Simulation summary

Task: estimate the HSEsol result for Al2In2PAsSb2 (Fmm2) (+2% [100] uniaxial strain).
Answer: lowest optical phonon at the zone centre (negative if imaginary) 64.97 cm⁻¹

Task: estimate the evGW@r²SCAN result for α-platinum dioxide (P63mc) (ε_biax = -1% in the (0001) plane).
Answer: calculated smallest direct gap 3.797 eV

Task: estimate the rMS-RPBEl result for TaNb2Mo5 (I4/mmm).
Answer: formation energy -0.13 eV per atom

Q: What does HISS give for RhPdAs (P4/nmm)?
A: The volume is 15.2 Å³ per atom.

Q: What does HSE06 hybrid DFT give for CsHgInI6 (P312)?
A: The calculated smallest direct gap is 2.573 eV.

Q: What does MACE-MPA-0 (machine-learned potential) give for Ge3Si5 (R3m) (in the Sn3Si5 lattice)?
A: The lowest optical phonon at the zone centre (negative if imaginary) is 61.19 cm⁻¹.

Q: What does GGA-PBEsol give for HgZn2CdSSe3 (Cm)?
A: The volume is 24.3 Å³ per atom.

In experiments on SnSe2 (P-3m1), the volume is 25.74 Å³/atom (diffraction).
Q: What does r²SCAN+D3(BJ) give for SnSe2 (tin diselenide) (R3m)?
A: The volume is 25.0 Å³ per atom.

Task: estimate the PET-MAD-S 1.6+D3(BJ) (machine-learned potential) result for AgGa3As2Se2 (P-4m2) (ε_biax = +1.2% in the (110) plane).
Answer: lowest optical phonon at the zone centre (negative if imaginary) 34.11 cm⁻¹

Q: What does SCAN give for In2GaAsP2 (Cm)?
A: The calculated band gap is 0.00 eV.

Q: What does GFN1-xTB (tight binding) give for GeSi2 (P-3m1) (ε_biax = -0.5% in the (0001) plane)?
A: The volume is 22.6 Å³ per atom.

Q: What does vdW-DF-C09 give for Ba3Mg3Sb2AsH3 (R3)?
A: The volume is 24.0 Å³ per atom.

Q: What does GGA-PBEsol give for TaIrCu (Imm2)?
A: The Poisson's ratio (Hill average) is 0.330, the longitudinal speed of sound in a polycrystal is 4.820 km/s, the transverse speed of sound in a polycrystal is 2.428 km/s and the elastic Debye temperature is 333.6 K.

Task: estimate the r2SCAN meta-GGA result for beta-CoGa (ε_biax = +3% in the (111) plane).
Answer: density of states within about 0.2 eV of the Fermi level 0.670 states/eV per atom, mean Fermi velocity 2.495 10⁵ m/s, energy relative to the unstrained cell 24.93 meV/atom and mean in-plane stress, positive in tension 10.95 GPa

Task: estimate the HSE06 hybrid DFT result for LuSc3O6 (R3).
Answer: calculated band gap 6.19 eV

In the lab, unstrained WS2 (R3m) shows a volume of 17.74 Å³/atom (diffraction).
Task: estimate the optB88-vdW result for 3R-WS2 (R3m) (-0.8% uniaxial strain along [1-100]).
Answer: volume 18.2 Å³ per atom

Q: What does r2SCAN meta-GGA give for Sn2Zn2Se3Te (C2) (remark: doubtful: it relaxed to a cell whose proportions differ from the given one's by over 8%)?
A: The bulk modulus is 28 GPa.

Q: What does GGA-PBEsol give for LaYCoNiSe6 (R3)?
A: The longitudinal speed of sound in a polycrystal is 4.255 km/s, the transverse speed of sound in a polycrystal is 1.847 km/s and the elastic Debye temperature is 229.6 K.

Task: estimate the GGA-PBEsol result for Co4SiGe (Imma) (on the lattice of Pd4SiGe).
Answer: lowest optical phonon at the zone centre (negative if imaginary) -47.43 cm⁻¹

Experimentally, unstrained MgSe (zinc blende, F-43m) has a band gap of 4.05 eV (300 K).
Task: estimate the HSE06 hybrid DFT result for wurtzite magnesium selenide (P63mc) (+2% biaxial strain in (0001), no Poisson relaxation).
Answer: calculated band gap 3.39 eV

Q: What does HSE06 hybrid DFT give for Ca4SbTe2Cl (I4/mmm)?
A: The calculated smallest direct gap is 1.945 eV.

Q: What does r²SCAN+D3(BJ) give for Au2SiTe3 (Cmc21)?
A: The volume is 30.1 Å³ per atom.

Task: estimate the GGA-PBEsol result for AgBiSTe (R3m).
Answer: formation energy -0.19 eV per atom

Q: What does LDA (VWN) give for Co4NiAu (P4/mmm)?
A: The magnetic moment is 1.17 μB per atom.